Calculated properties

DFT-r2SCAN gives BaSrNb2O6 (P4/mmm, no. 123) an average volume per atom of 13.5 Å3/atom.
DFT (LDA) predicts that MgHgS2 (R3m, no. 160) (-3% biaxial strain parallel to (0001)) has an average volume per atom of 22.5 Å3/atom.
CHGNet 0.3.0 (machine-learned potential) gives Nb2Mo5 (Fmmm, no. 69) an average volume per atom of 16.5 Å3/atom.
PBE+U gives Li2Mn3GaO6 (C2, no. 5) an average volume per atom of 10.1 Å3/atom.
MACE-MPA-0 (machine-learned potential) predicts that Ag4GaAl7 (R3m, no. 160) has an average volume per atom of 19.2 Å3/atom.
In the lab, ZrO2 (Fm-3m) shows a volume of 11.34 Å³/atom (diffraction). SevenNet-0+D3(BJ) (machine-learned potential) gives cubic ZrO2 (Fm-3m) an average volume per atom of 11.2 Å3/atom.
DFT-PBEsol predicts that KBiHf2O6 (Fm-3m) has an average volume per atom of 13.6 Å3/atom.
rev-vdW-DF2 predicts that PbSi4C3Ge2 (R3m, no. 160) has an average volume per atom of 15.3 Å3/atom.
In experiments on Na (Im-3m), the volume is 37.71 Å³/atom (5 K, diffraction). DFT-r2SCAN gives Na (Im-3m) an average volume per atom of 37.7 Å3/atom.
DFT (LDA) gives ZrGe2SiO8 (Cmm2) an average volume per atom of 9.8 Å3/atom.
MACE-MPA-0+D3(BJ) (machine-learned potential) predicts that SnPtS2Se2 (P2/m, no. 10) has an average volume per atom of 22.0 Å3/atom.
DFT-PBE gives Cd2Zn2S3Te (P3m1, no. 156) an average volume per atom of 25.3 Å3/atom.
MACE-MPA-0 (machine-learned potential) gives MgZrS3 (P1, no. 1) an average volume per atom of 22.5 Å3/atom.
DFT-PBEsol gives TaNbGe2Si2 (Cm) an average volume per atom of 15.2 Å3/atom.
SevenNet-l3i5 (machine-learned potential) predicts that Ti3Al5 (Pmmm, no. 47) (uniaxial [100] strain of -2%) has an average volume per atom of 16.0 Å3/atom.
MACE-MPA-0 (machine-learned potential) gives BaSrZr2O6 (Amm2, no. 38) (+1% biaxial strain parallel to (001)) an average volume per atom of 15.3 Å3/atom.
DFT (LDA) gives Ga2CCl2 (P-3m1, no. 164) an average volume per atom of 15.3 Å3/atom.
Stillinger-Weber (force field) predicts that Cd2HgS3 (I-4m2, no. 119) (-2% biaxial strain parallel to (001)) has an average volume per atom of 24.4 Å3/atom.
DFT-r2SCAN predicts that CaLa2S4 (calcium lanthanum sulfide) (I-42d, no. 122) (+2% biaxial strain parallel to (001)) has an average volume per atom of 24.2 Å3/atom.
revPBE predicts that Na6SbBi (P-6m2, no. 187) (uniaxial [0001] strain of -1%) has an average volume per atom of 31.7 Å3/atom.
DFT-PBEsol gives In3P2As (P3m1, no. 156) an average volume per atom of 26.3 Å3/atom.
PET-OMAD-S (machine-learned potential) gives SrAuSi3 (I4mm) an average volume per atom of 19.0 Å3/atom.
PBE+D3(BJ) gives Mo2S3Se (P3m1, no. 156) (uniaxial [0001] strain of -2%) an average volume per atom of 17.5 Å3/atom.
PET-OMAD-S+D3(BJ) (machine-learned potential) predicts that Bi6Te5Se (P3m1, no. 156) has an average volume per atom of 30.9 Å3/atom.
DFT-PBEsol gives Sr3Hf2ZrO9 (P4/mmm) an average volume per atom of 13.9 Å3/atom.
DFT-PBEsol predicts that WTiSi2 (Pmc21, no. 26) (+2% biaxial strain parallel to (001)) has an average volume per atom of 14.5 Å3/atom.
As measured, unstrained TiN (Fm-3m) has a volume of 9.49 Å³/atom (diffraction). MACE-MPA-0 (machine-learned potential) gives δ-titanium nitride (-1.5% biaxial strain parallel to (110)) an average volume per atom of 9.3 Å3/atom.
PET-OMat-S (machine-learned potential) gives TaNbS5 (Imma, no. 74) (P = 2 GPa) an average volume per atom of 24.4 Å3/atom.
Experimentally, NaTaO3 (Pnma) has a volume of 12.54 Å³/atom (diffraction). PET-MAD-S 1.6+D3(BJ) (machine-learned potential) predicts that tetragonal perovskite sodium tantalate has an average volume per atom of 11.7 Å3/atom.
DFT-PBE predicts that InAlP2 (R-3m) has an average volume per atom of 18.7 Å3/atom.
DFT-PBE gives TaRuO4 (P21/c) an average volume per atom of 10.4 Å3/atom.
Measurements on AgO4I (I41/a) find a volume of 14.51 Å³/atom (diffraction). DFT (LDA) gives AgO4I (I-42m, no. 121) an average volume per atom of 14.2 Å3/atom.